Q: What does optPBE-vdW give for TaNbWMo in I4/mmm, No. 139 (-1% biaxial strain in the (001) plane)?
A: The volume per atom is 16.8 Å³/atom.

Task: estimate the r²SCAN result for Sr2MgTe3 in P-3m1.
Answer: volume per atom 33.7 Å³/atom

Task: estimate the PET-OMAD-S (machine-learned potential) result for MoB2 in Pmmn, No. 59.
Answer: volume per atom 9.3 Å³/atom
Experimentally, MoB2 (P6/mmm) has a volume of 8.14 Å³/atom (diffraction).

Task: estimate the r2SCAN+D3(BJ)-ATM result for B2AsN in P-4m2, No. 115 (+0.5% biaxial strain in the (001) plane).
Answer: volume per atom 9.5 Å³/atom

Task: estimate the HSE06 result for TiCrRu6 in P4/mmm, No. 123.
Answer: volume per atom 13.3 Å³/atom

Q: What does r²SCAN give for RbLi2BiBrCl5 in P1, No. 1?
A: The volume per atom is 30.8 Å³/atom.

Q: What does PET-OMat-S (machine-learned potential) give for In4NP2Sb in P3m1, No. 156?
A: The volume per atom is 25.8 Å³/atom.

Q: What does LDA give for MgAl in Cmcm, No. 63?
A: The volume per atom is 18.8 Å³/atom.

Q: What does r²SCAN give for Mg2PbSiSb4 in I-4, No. 82?
A: The volume per atom is 33.2 Å³/atom.

Task: estimate the PET-OMAD-S (machine-learned potential) result for CaCdC2N4 in R-3m, No. 166 (1 + 1 superlattice).
Answer: volume per atom 13.6 Å³/atom

Task: estimate the PET-OMat-S (machine-learned potential) result for VPd2Cu in I4/mmm, No. 139.
Answer: volume per atom 13.9 Å³/atom

Task: estimate the PET-OMAD-S (machine-learned potential) result for Cs3NaMoWO8 in P3m1, No. 156.
Answer: volume per atom 20.2 Å³/atom

Task: estimate the PET-MAD-S 1.6+D3(BJ) (machine-learned potential) result for GaAlPSb in P-4m2, No. 115 (at 6 GPa).
Answer: volume per atom 22.3 Å³/atom

Task: estimate the r²SCAN result for AcLaTl2S4 in P2/m, No. 10.
Answer: volume per atom 30.4 Å³/atom

Q: What does r²SCAN give for Ag3AuSe2 in R32, No. 155?
A: The volume per atom is 25.7 Å³/atom.
When Ag3AuSe2 (I4132) is measured, the volume is 20.52 Å³/atom (diffraction).

Q: What does OFR2 give for WPt5 in P-62m, No. 189 (at 1.5 GPa)?
A: The volume per atom is 15.0 Å³/atom.

Task: estimate the GGA-PBEsol result for SrCu2Se2 in P-3m1.
Answer: volume per atom 20.3 Å³/atom

Q: What does optB88-vdW give for Mg3Sc3Rh2 in P-62m?
A: The volume per atom is 19.7 Å³/atom.

Q: What does rev-vdW-DF2 give for scheelite-type YVO4 in I41/a, No. 88 (-2% biaxial strain in the (100) plane)?
A: The volume per atom is 11.6 Å³/atom.
When unstrained YVO4 (I41/amd) is measured, the volume is 13.28 Å³/atom (diffraction).

Task: estimate the WC result for AuBSe2 in I-42d, No. 122.
Answer: volume per atom 18.9 Å³/atom

Task: estimate the r²SCAN result for Ag2ZrP2 in P-3m1, No. 164.
Answer: volume per atom 18.5 Å³/atom

Task: estimate the PET-OMat-S (machine-learned potential) result for PdPt2Cu in P4/mmm, No. 123.
Answer: volume per atom 14.6 Å³/atom

Task: estimate the LDA result for ZrTiPbN2 in Cmcm, No. 63.
Answer: volume per atom 16.8 Å³/atom

Q: What does PET-OMAD-S (machine-learned potential) give for wurtzite AlN in P63mc, No. 186 (-2.4% biaxial strain in the (11-20) plane)?
A: The volume per atom is 10.1 Å³/atom.
In the lab, unstrained AlN (P63mc) shows a volume of 10.43 Å³/atom (diffraction).